CaAuZn3 (space group I4mm)
functional: PBEsol
length of lattice vector a: 4.050 Å
length of lattice vector c: 11.44 Å
calculated density: 7.669 g/cm3
mean nearest-neighbour (NN) spacing: 2.648 Å

triclinic C<sub>14</sub>H<sub>12</sub>N<sub>2</sub>O<sub>4</sub> (space group No. 2)
functional: N12
remark: doubtful: it includes the strain energy of another functional's geometry
E<sub>f</sub>: -0.31 eV atom⁻¹

Hf3Pt2NiGe3 (space group P3m1)
functional: HSE06
calculated direct gap E<sub>g</sub>,dir: 1.776 eV
direction-averaged hole mass m<sub>h</sub> (harmonic mean): 0.367 m0

orthorhombic Ba<sub>2</sub>SnAsBi (space group No. 36)
functional: MACE-MPA-0 (machine-learned potential)
bulk modulus: 30 GPa

orthorhombic Pt<sub>2</sub>Al (space group No. 62), (100) biaxial strain, ε<sub>∥</sub> = +1.5%, ε<sub>⊥</sub> = 0
functional: PBEsol
calculated energy band gap: 0.00 eV

PbMg2Se2Te (space group P3m1)
functional: PET-OMAD-S (machine-learned potential)
minimum optical phonon frequency ω<sub>min</sub> at the Γ point (imaginary modes negative): 58.81 cm-1

orthorhombic HfRhPb (space group No. 62)
functional: PET-OMAD-S (machine-learned potential)
E<sub>f</sub>: -0.32 eV atom⁻¹

A15 V3Pb (space group Pm-3n)
functional: r²SCAN
volume: 15.5 Å3/atom
experiment: volume 15.04 Å³/atom (diffraction)

KU2Se6 (space group Immm)
functional: PBEsol
E<sub>f</sub>: -1.02 eV atom⁻¹

monoclinic ordered PbSe<sub>0.5</sub>Te<sub>0.5</sub> (space group No. 8)
functional: r²SCAN-L
electron effective mass: 0.21 m0

rhombohedral K<sub>2</sub>CdSnCl<sub>6</sub> (space group No. 146), fixed K<sub>2</sub>CdSnBr<sub>6</sub> cell
functional: r²SCAN+D3(BJ)
direction-averaged hole mass m<sub>h</sub> (harmonic mean): 1.268 m0

monoclinic SnF<sub>4</sub> (space group No. 15)
functional: PBEsol+D3
calculated energy band gap: 3.32 eV

orthorhombic V<sub>6</sub>MoFe (space group No. 65)
functional: LDA
remark: doubtful: it includes the strain energy of another functional's geometry
relative energy E<sub>rel</sub> (reference: P4/mmm structure): -3.07 meV atom⁻¹

WNi4 (space group I4/m)
functional: RPA@r²SCAN
remark: doubtful: it includes the strain energy of another functional's geometry
E<sub>f</sub>: -0.03 eV atom⁻¹

fluorite-type CoSi<sub>2</sub>
functional: WC
calculated energy band gap: 0.00 eV

tetragonal Sr<sub>2</sub>SnMg<sub>2</sub>Se<sub>5</sub> (space group No. 107)
functional: PBEsol
direction-averaged hole mass m<sub>h</sub> (harmonic mean): 0.169 m0